Simulation summary

| Crystal | Symmetry | Case | Method | Cell volume per atom [Å³ per atom] | lab value |
|---|---|---|---|---|---|
| PbSe | Cmcm | - | rev-vdW-DF2 | 28.7 | PbSe (Fm-3m): volume = 28.45 Å³/atom (120 K, diffraction) |
| InAlS$_3$ | P6$_3$/mmc | - | LDA | 20.0 | - |
| Sr$_2$ZrRuO$_6$ | P4/mbm | - | optB88-vdW | 13.2 | - |
| La$_4$Y$_2$O$_9$ | C2/m | +2% (001) biaxial strain | MACE-MPA-0 (machine-learned potential) | 15.9 | - |
| GeSSe | C2/m | - | LDA | 20.1 | - |
| ZrSiC$_2$ | P3m1 | - | r2SCAN | 13.3 | - |
| In$_2$Al$_2$P$_3$As | Amm2 | - | PBE | 24.1 | - |
| PtSn$_4$ | P4/nbm | - | MACE-MPA-0 (machine-learned potential) | 24.7 | PtSn4 (Ccce): volume = 23.39 Å³/atom (diffraction) |
| ScAlO$_3$ | R32 | - | rigid-ion Morse (force field) | 10.1 | ScAlO3 (Pnma): volume = 9.30 Å³/atom (diffraction) |
| ordered Mg$_{0.6}$Cd$_{0.4}$O | R$\bar{3}$m | - | MACE-MPA-0 (machine-learned potential) | 11.2 | - |
| VN | Fm$\bar{3}$m | - | PBE | 8.7 | volume = 8.82 Å³/atom (293 K, diffraction) |
| ordered CdS$_{0.5}$Se$_{0.5}$ | R3m | +1% (0001) biaxial strain | Stillinger-Weber (force field) | 26.6 | - |